BePdF₆ [R3̄, no. 148]
functional: PBE
cell length a: 4.831 Å
lattice constant c: 12.77 Å

ScHF₂ [P4/mmm, no. 123], O replacing F, with 6.25% oxygen
functional: PBEsol
cell length a: 3.989 Å
lattice constant c: 3.835 Å
mean distance between the dopant and its 2 nearest neighbours: 1.932 Å
change in average atomic volume: -1.096 %

Pb₄SiGe [P4/mmm, no. 123]
functional: PBE
cell length a: 5.106 Å
lattice constant c: 7.080 Å
volumetric mass density: 8.363 g/cm^3
average nearest-neighbour interatomic distance: 3.090 Å
average distance d_avg from Si to the 8 nearest atoms: 3.081 Å

SnSi₅Ge₆ [P3m1, no. 156], C replacing Ge (site 1 of 6), 1 out of 24
functional: PBEsol
cell length a: 3.955 Å
lattice constant c: 19.39 Å
mean distance between the dopant and its 4 nearest neighbours: 2.042 Å
change in average atomic volume: -2.584 %

CaGaN [P4/nmm, no. 129], Zn replacing Ga, with 12.5% zinc
functional: PBE
cell length a: 3.580 Å
lattice constant c: 7.619 Å
average nearest-neighbor distance at the doped site: 1.904 Å
change in average atomic volume: -0.246 %

Mg₂Zn, (001) slab, ~14 Å thick
functional: PBEsol
cell length a: 3.120 Å
lattice constant b: 10.31 Å
average nearest-neighbour interatomic distance: 2.764 Å
thickness excluding van der Waals radii: 12.81 Å

Pb₃S₂Se [P3̄m1, no. 164], Cl replacing S, 1 out of 8
functional: PBEsol
cell length a: 4.237 Å
lattice constant c: 10.32 Å
mean distance between the dopant and its 6 nearest neighbours: 3.062 Å
change in average atomic volume: 0.992 %

Nb [Im-3m], Mo substituting for Nb, 1 in 32
functional: PBE
cell length a: 3.302 Å
mean distance between the dopant and its 8 nearest neighbours: 2.816 Å
change in average atomic volume: -0.463 %

InAlSeTe [P3m1], Sb substituting for Se (next to 3 Al), 12.5% Sb
functional: rev-vdW-DF2
cell length a: 4.069 Å
lattice constant c: 17.18 Å
mean distance between the dopant and its 3 nearest neighbours: 2.662 Å
change in average atomic volume: 1.011 %

TaWMo₂N₄ [P3m1, no. 156]
functional: PBEsol
cell length a: 2.849 Å
lattice constant c: 11.47 Å

WMo₃S₈ [P6̄m2, no. 187], O replacing S (site 1 of 4), 1 out of 24
functional: rVV10
cell length a: 3.196 Å
lattice constant c: 24.87 Å
mean distance between the dopant and its 3 nearest neighbours: 2.105 Å
change in average atomic volume: -1.176 %

InGaNAs [P3m1, no. 156]
functional: PBEsol
cell length a: 3.749 Å
lattice constant c: 12.43 Å

InAl₂P₃ [P3m1, no. 156]
functional: PBEsol
cell length a: 3.959 Å
lattice constant c: 9.711 Å

MoCrS₂Se₂ [P3m1, no. 156], P replacing S (next to 3 Mo), with 12.5% phosphorus
functional: rev-vdW-DF2
cell length a: 3.199 Å
lattice constant c: 12.21 Å
mean distance between the dopant and its 3 nearest neighbours: 2.413 Å
change in average atomic volume: -2.473 %

D022-TiGa3 [I4/mmm]
functional: PBE
cell length a: 3.800 Å
lattice constant c: 8.810 Å
volumetric mass density: 6.710 g/cm^3
average nearest-neighbour interatomic distance: 2.687 Å
smallest interatomic separation: 2.687 Å
experiment: a = 3.79 Å (TiAl3 type (DO22))

ScInN₂ [P4/mmm, no. 123]
functional: PBE
cell length a: 3.249 Å
lattice constant c: 4.653 Å

pyrite-type PdSe₂, Ir replacing Pd, 1 out of 8
functional: PBE
cell length a: 6.249 Å
mean distance between the dopant and its 6 nearest neighbours: 2.530 Å
change in average atomic volume: -0.903 %

Zn₂SiO₄ [I4̄2d, no. 122]
functional: PBE
cell length a: 7.123 Å
lattice constant c: 6.518 Å
experiment: a = 7.007, c = 6.464 Å (diffraction structure refinement)

ZnSiO₃ [Ibam, no. 72]
functional: PBEsol
cell length a: 9.353 Å
lattice constant b: 10.91 Å
lattice constant c: 5.488 Å
volumetric mass density: 3.355 g/cm^3
average nearest-neighbour interatomic distance: 1.689 Å
average distance d_avg from Zn to the 4 nearest atoms: 1.935 Å
experiment: ZnSiO3 (amorphous): density = 3.86 g/cm³ (glass)

HfCl4 [P-1]
functional: PBE+D3(BJ)
cell length a: 6.175 Å
lattice constant b: 6.308 Å
lattice constant c: 7.388 Å

Au₂ZnSiO₄ [P3̄m1, no. 164], N replacing O (3-fold site), with 6.25% nitrogen
functional: PBE+D3(BJ)
cell length a: 2.865 Å
lattice constant c: 13.43 Å
mean distance between the dopant and its 3 nearest neighbours: 1.853 Å
change in average atomic volume: -4.917 %

CdHg₂ZnTe₄ [I4̄, no. 82]
functional: PBEsol
cell length a: 6.388 Å
lattice constant c: 12.78 Å

KNaMg₂F₆ [P4/mmm, no. 123], O replacing F (2-fold site), with 16.7% oxygen
functional: r2SCAN
cell length a: 3.937 Å
lattice constant c: 8.048 Å
mean distance between the dopant and its 2 nearest neighbours: 2.031 Å
change in average atomic volume: 2.386 %

Sm [R3̄m, no. 166]
functional: PBE
cell length a: 3.801 Å
lattice constant c: 27.65 Å
volumetric mass density: 6.497 g/cm^3
average nearest-neighbour interatomic distance: 3.774 Å
smallest interatomic separation: 3.772 Å
experiment: a = 3.621, c = 26.25 Å (α-Sm (rhombohedral), 298 K, hexagonal cell), density = 7.52 g/cm³ (rhombohedral, 298 K)

Ge₃Si [P6₃mc, no. 186], Al replacing Ge (next to 1 Ge and 3 Si), doped with 4.17% aluminum and biaxially strained by -1.6% in the (0001) plane
functional: PBEsol
cell length a: 3.903 Å
lattice constant c: 13.15 Å
mean distance between the dopant and its 4 nearest neighbours: 2.414 Å
change in average atomic volume: 0.537 %

Sc₂BC₂ [I4/mmm, no. 139]
functional: r2SCAN
cell length a: 3.341 Å
lattice constant c: 10.67 Å
experiment: a = 3.326, c = 10.674 Å (diffraction)

FeSi-type RuSi [P213]
functional: LDA
cell length a: 4.667 Å
experiment: a = 4.7 Å (cubic, T^4)

EuCo2Al9 [P6/mmm]
functional: PBE
cell length a: 7.878 Å
lattice constant c: 3.879 Å
experiment: a = 7.865, c = 3.898 Å (293 K, diffraction)

W₃MoSi₈ [P2/m, no. 10]
functional: PBEsol
cell length a: 4.516 Å
lattice constant b: 4.525 Å
lattice constant c: 7.833 Å
interaxial angle β in the conventional cell: 90.14 degrees

InGaAs2 [P-4m2]
functional: PBEsol
cell length a: 4.149 Å
lattice constant c: 17.68 Å

Mg₂InGa₃O₈ [R3̄m, no. 166]
functional: PBEsol
cell length a: 5.976 Å
lattice constant c: 15.00 Å
volumetric mass density: 5.377 g/cm^3
average nearest-neighbour interatomic distance: 2.005 Å
average distance d_avg from Mg to the 4 nearest atoms: 1.995 Å

SnSi3C4 [R3m], Ge substituting for Sn, 1 in 4
functional: PBE
cell length a: 3.205 Å
lattice constant c: 31.54 Å
mean distance between the dopant and its 4 nearest neighbours: 1.976 Å
change in average atomic volume: -2.018 %